Simulation summary

formula	symmetry	system	theory	remark	result	experiment
Ni	-	substitutional cadmium atom (Cd(Ni)), 1 of 27 replaced	PBEsol	-	density of states within about 0.4 eV of the Fermi level 1.478 states/eV per atom; spin polarisation near the Fermi level -68.56 %; net spin moment of the cell 16.1 μB; largest spin moment on one atom 0.707 μB	-
NbMo2	P-3m1	(10-10) surface, 3.9 Å film	r2SCAN	-	mean distance to the nearest neighbour 2.453 Å; distance between the film's outermost nuclei 2.214 Å; shortest distance between two atoms 2.319 Å	-
ordered ZnSe0.5Te0.5	P2	-	PBE+rVV10L+U	-	mean electron mass 0.08 m_e	-
InAlCTe(11-20) surface	R3m	7.1 Å thick film	PBE+D4	doubtful: it includes the strain energy of another functional's geometry	surface energy 0.52 J/m2	-
TiWSi4	F222	neutral tungsten vacancy (V(W)), 36 atoms per supercell	PBEsol	-	mean outward shift of the defect site's first shell of neighbours -0.068 Å; largest shift of a host atom 0.190 Å	-
AuGa	Pnma	-	PBE	-	lattice constant a 6.180 Å; lattice constant b 3.716 Å; lattice constant c 6.454 Å; density 11.95 g/cm³; mean distance to the nearest neighbour 2.649 Å; shortest distance between two atoms 2.649 Å	a = 6.267, b = 3.421, c = 6.397 Å (diffraction, on the paper's own axes)
Cs4BaNa7	P-3m1	-	PBEsol	-	density of states within about 0.4 eV of the Fermi level 0.700 states/eV per atom; energy of mixing from CsBa2 and CsNa2 in the P63/mmc structure 14.88 meV/atom	-
MgZn	P63/mmc	neutral Zn-on-Mg antisite (6-fold site), 36-atom cell, Zn-rich	MACE-MPA-0 (machine-learned potential)	-	defect formation energy -0.41 eV	-
InAl5N6	Cm	lead dopant on an aluminum site (Pb(Al)) (site 4 of 5), 1 of 10 replaced	PET-OMat-S (machine-learned potential)	-	substitution energy 5.57 eV	-
IrO2(110) surface	P4_2/mnm	9.5 Å thick film	PBEsol	-	density of states within about 0.2 eV of the Fermi level 0.670 states/eV per atom	-
ordered W0.5Mo0.5Se0.5S0.5Te	P3m1	phosphorus dopant on a selenium site (P(Se)), 1 of 4 replaced	rev-vdW-DF2	-	substitution energy 0.94 eV	-
Na5LiC6	Imm2	-	PBEsol	-	energy of formation 0.27 eV/atom	-
α-MoTe2	-	two-dimensional (2D) nanosheet, 2L	LDA	-	cleavage energy 0.25 J/m2	-
SiSn	Imm2	(100) surface, 6.3 Å film, hydrogen-capped	revPBE+D3(BJ)	doubtful: it includes the strain energy of another functional's geometry	surface energy relative to the bulk and H2 molecules 0.478 J/m²	-
Ge9Sn2Si	Cm	-	LDA	doubtful: it includes the strain energy of another functional's geometry	energy of mixing from Ge3Si and Ge3Sn in the Cm structure 4.540 meV/atom	-
In4AsPN2	P-42m	-	PET-MAD-S 1.6 (machine-learned potential)	-	bulk modulus 88 GPa	-
HfWN2	P-6m2	(11-20) surface, 5.5 Å film	PBEsol	-	surface energy 1.07 J/m2	-
MgZnO2	P3m1	(11-20) surface, 4.9 Å film	PET-MAD-S 1.6 (machine-learned potential)	-	surface energy 1.39 J/m2	-
TiAl2	-	(010) slab, thickness ~12 Å, Ir replacing the outermost Al atoms	PBEsol	-	density of states within about 0.2 eV of the Fermi level 0.761 states/eV per atom	-
PdNiGe	Pmn2_1	-	PBEsol	-	density of states within about 0.4 eV of the Fermi level 0.383 states/eV per atom; shear modulus (Hill average) 35.48 GPa; Young's modulus (Hill average) 99.58 GPa	-
NbWSe3Te	P3m1	bismuth dopant on a niobium site (Bi(Nb)), 1 of 4 replaced	RPBE	-	density of states within about 0.4 eV of the Fermi level 0.409 states/eV per atom	-
KCaCO3F	P-6m2	-	HSE06	-	calculated band gap 6.07 eV	-
ordered In0.5Ga0.5P(11-20) surface	P3m1	8.1 Å thick film	PET-OMat-S (machine-learned potential)	-	surface energy 0.52 J/m2	-
ordered In0.25Ga0.25Al0.5P	Pm	neutral antisite aluminum on the indium sublattice (Al(In)), vs. pure elements, 32 atoms/cell	PBEsol	-	defect formation energy -0.84 eV	-